Simulation summary

| crystal | space group | case | functional | remark | result | experimental value |
|---|---|---|---|---|---|---|
| CsIBr2 | R-3m, no. 166 | - | vdW-DF3-opt1 | - | formation energy -1.36 eV/atom | - |
| 4H-SiC | - | Pb(Si) (site 1 of 2), 1 in 36 | PET-OMat-S (machine-learned potential) | - | substitution energy 4.91 eV | - |
| In7GaGeP7 | P1, no. 1 | close pair | DFT-HSE06 | - | calculated widest gap near the Fermi level 0.234 eV; calculated gap between filled and empty levels 0.000 eV | - |
| NbMo2RuN4 | P3m1 | - | DFT-r2SCAN | - | density of states within about 0.4 eV of the Fermi level 0.447 states/eV per atom | - |
| CuSbS2 | P-1, no. 2 | Ni(Cu) (2-fold site), 1 in 8 | DFT-HSE06 | - | calculated widest gap near the Fermi level 1.293 eV; calculated gap between filled and empty levels 1.293 eV; net spin moment of the cell 1 μB; largest spin moment on one atom 0.885 μB | undoped CuSbS2 (Pnma): band gap = 1.5 eV (approximate) |
| GdNbO4 | P2/c | - | DFT-r2SCAN | - | volume 12.6 Å³/atom | - |
| Rh3NiB2 | C2/m, no. 12 | (100) surface plane, 16.4 Å film | DFT-r2SCAN | - | mean distance to the nearest neighbour 2.088 Å; distance between the film's outermost nuclei 15.10 Å; shortest distance between two atoms 2.007 Å | - |
| ZnNbF6 | P312, no. 149 | Ar(i)[0], 24-atom cell, from the pure elements | r²SCAN+SOC | doubtful: it includes the strain energy of another functional's geometry | formation energy 2.64 eV | - |
| Y3Pt2Ni | P21/m | (010) surface, 8.7 Å film | HISS | - | calculated band gap 0.00 eV | - |
| Sr2Pd3AuGa4 | P-4m2, no. 115 | Au(i)[0], 30-atom cell | DFT-r2SCAN | - | largest shift of a host atom 0.544 Å | - |
| Zr2VN2 | C2/m, no. 12 | (110) surface plane, 16.4 Å film | DFT-HSE06 | doubtful: it includes the strain energy of another functional's geometry | surface energy 2.74 J/m2 | - |
| Zr2AuAg | I4/mmm | - | HLE17 | - | density of states within about 0.4 eV of the Fermi level 1.031 states/eV per atom | - |
| M-YTaO4 | C2/c | - | DFT-HSE06 | - | volume 12.2 Å³/atom | YTaO4 (P2/c): volume = 12.22 Å³/atom (diffraction) |
| Ba2SrSn2Sb4 | C2/m, no. 12 | Ge(Sb) (7-fold site), 1 in 16 | DFT-PBEsol | - | substitution energy 0.25 eV | - |
| ordered In0.5Al0.5P0.75As0.25 | Fmm2, no. 42 | In(i)[0], 32-atom cell | DFT-PBEsol | - | calculated widest gap near the Fermi level 0.215 eV; calculated gap between filled and empty levels 0.000 eV | - |
| Sr3NBi | P63/mmc, no. 194 | (11-20) surface plane, 7.2 Å film | HISS+SOC | - | work function 2.56 eV | - |
| Co2Pt4Ni3 | C2/m, no. 12 | (001) surface plane, 12.8 Å film | DFT-HSE06 | - | magnetic moment 1.03 μB/atom | - |
| Hf2VC3 | P-3m1 | - | DFT-PBEsol | - | formation energy -0.75 eV/atom | - |
| BaCuSn | P4/nmm, no. 129 | (100) surface plane, 11.7 Å film | DFT-PBEsol | - | work function 2.92 eV | - |
| Hf2TiS4Se2 | - | neutral Se-on-S antisite (next to 2 Hf and 1 Ti) in a sheet, 27-atom cell, from the pure elements | DFT-PBEsol | - | formation energy 0.43 eV | - |
| Mo2GaC | - | (10-10) film, about 8 Å thick | DFT-r2SCAN | - | calculated band gap 0.00 eV | - |
| SrCa6Mg2 | P4/mmm, no. 123 | - | BEEF-vdW | - | density of states within about 0.4 eV of the Fermi level 1.128 states/eV per atom | - |
| Rh4Co | C2/m, no. 12 | - | DFT-PBEsol | - | volume 13.0 Å³/atom | - |
| La5Ir2Sn | Fmmm, no. 69 | Pb(Sn), 1 in 4 | vdW-DF-cx | - | density of states within about 0.4 eV of the Fermi level 0.966 states/eV per atom | - |